Simulation summary

crystal & space group & case & theory & remark & result & measured \\
\hline
InGa2AlP4 & Aem2 & - & GFN1-xTB (tight binding) & - & mean atomic volume 22.8 Å3/atom & - \\
ZrSnS2Se2 & Pm & two-dimensional crystal, thickness of 3 layers & optB86b-vdW & - & theoretical band gap Eg 0.00 eV & - \\
Ru2CSi & P21 & (100) slab, 13.2 Å thick & DFT (PBEsol) & - & average nearest-neighbor distance ⟨dNN⟩ 2.078 angstrom; distance between the top and bottom atomic planes of the slab 11.83 angstrom; min. internuclear distance 1.915 angstrom & - \\
Na2Te & I4/mmm & - & SCAN & - & mean atomic volume 32.1 Å3/atom & Na2Te (Fm-3m): volume = 32.42 Å³/atom (diffraction) \\
B20 MnSi & P213 & (001) surface, 4.5 Å film & WC & doubtful: it includes the strain energy of another functional's geometry & surface energy σ 2.45 J/m2 & - \\
Cd3TeO6 & P21/c & substitutional N impurity at the O site (site 2 of 3), N doping level: 4.17% & DFT (PBEsol) & - & a-axis length 5.524 angstrom; cell parameter along the b axis 5.669 angstrom; lattice constant c 9.780 angstrom; average distance from the impurity site to its closest neighbour 2.010 angstrom; change in cell volume per atom 0.333 % & - \\
rutile-type ZrO2 & P42/mnm & neutral native O interstitial, O-rich case, periodic cell with 24 atoms & DFT (PBEsol) & - & formation energy 1.09 eV & - \\
AsP & C2 & two-dimensional crystal, thickness of 3 layers & PBE+D3 & - & electron affinity 4.16 eV & - \\
BiSbSe2Te & C2/m & two-dimensional crystal, 1-layer & PBE+D3 & - & valence band maximum below the vacuum level 5.40 eV & - \\
Na2TaNbO6 & R3 & substitutional Zr impurity at the Ta site, 1/4 substitution & DFT (PBEsol) & - & net μ_spin per cell 0.999 μB; maximum site-projected spin moment 0.084 μB & - \\
MgCdZn2O4 & Cm & (010) slab, 6.7 Å thick & HSE06@PBE & - & electron affinity 4.12 eV & - \\
NbWTe4 & Pmn21 & sheet, 2 layers & DFT-LDA & - & D(E) averaged from about 0.2 eV below to about 0.2 eV above EF 0.421 states/eV per atom & - \\
Si5C3 & Cm & (010) slab, 4.8 Å thick & DFT (PBEsol) & - & theoretical band gap Eg 0.00 eV & - \\
Cs2O & R-3m & (11-20) slab, 10.7 Å thick & HSE06@PBE & - & valence band maximum below the vacuum level 3.21 eV & - \\
NbP & I41md & substitutional W impurity at the Nb site, 1/18 substitution & DFT (r2SCAN) & - & a-axis length 3.327 angstrom; lattice constant c 11.45 angstrom; average distance from the impurity site to the 6 nearest atoms 2.506 angstrom; change in cell volume per atom -0.565 % & - \\
FePd & R-3m & - & DFT (PBE) & - & a-axis length 2.720 angstrom; lattice constant c 13.05 angstrom & - \\
NbMoSSe3 & P3m1 & neutral vacant Se site (site 1 of 3), calculated in a cell of 24 atoms & GFN1-xTB (tight binding) & - & D(E) averaged from about 0.4 eV below to about 0.4 eV above EF 0.475 states/eV per atom & - \\
PbBr2 & R-3m & two-dimensional crystal, thickness of 3 layers & HSE06@PBE & - & theoretical band gap Eg 3.44 eV & bulk PbBr2 (Pnma): band gap = 4.1 eV (8 K, two-photon excitation spectroscopy) \\
TiSi & Cmmm & (100) slab, 7.3 Å thick & DFT (PBE) & - & D(E) averaged from about 0.2 eV below to about 0.2 eV above EF 0.732 states/eV per atom & - \\
PdTa2S2Se4 & C2/m & two-dimensional crystal, 1-layer & vdW-DF-C09 & - & D(E) averaged from about 0.2 eV below to about 0.2 eV above EF 0.155 states/eV per atom & - \\
AuTlI4 & P21/c & sheet, 1 layer & DFT-LDA & - & theoretical band gap Eg 0.68 eV & - \\
NiZnS4 & P21/c & - & DFT-LDA & - & formation energy per atom -0.58 eV per atom & - \\
Ti4C3N & R-3m & neutral vacant C site (site 1 of 2), calculated in a cell of 32 atoms & DFT (PBEsol) & - & D(E) averaged from about 0.4 eV below to about 0.4 eV above EF 0.272 states/eV per atom & - \\
Al2Ge2O7 & C2/c & (001) surface, 13.7 Å film & PBE0@PBE & - & theoretical band gap Eg 6.08 eV & - \\
Ge4STeSe2 & Pm & - & rVV10 & - & mean atomic volume 25.7 Å3/atom & - \\
GeHf4SnN8 & Pm & - & DFT (PBE) & doubtful & electron effective mass 0.44 m_e & - \\
211 MAX phase Nb2AlC & - & (11-20) slab, 7.8 Å thick & DFT (PBEsol) & doubtful: it includes the strain energy of another functional's geometry & surface energy σ 2.96 J/m2 & - \\
WGeSi & I4mm & substitutional As impurity at the Si site, 1/9 substitution & WC & - & D(E) averaged from about 0.4 eV below to about 0.4 eV above EF 0.218 states/eV per atom & - \\
1T-HfS2 & - & substitutional As impurity at the S site, biaxial ε∥ = -1% on (0001), doping level 1/18 & hybrid DFT (HSE06) & doubtful & net μ_spin per cell 0.500 μB; maximum site-projected spin moment 0.136 μB & - \\
PtCu2 & C2/m & (100) slab, 4.0 Å thick & DFT (PBE) & - & theoretical band gap Eg 0.00 eV & - \\
CrCl3 & - & two-dimensional crystal & DFT (PBEsol) & - & formation energy per atom -1.18 eV per atom & - \\
beta-Co & - & (111) slab, 18.0 Å thick & DFT-LDA & doubtful: it includes the strain energy of another functional's geometry & surface energy σ 2.95 J/m2 & Co (Fm-3m): mean surface energy = 1.95 J/m² (solid at melting point) \\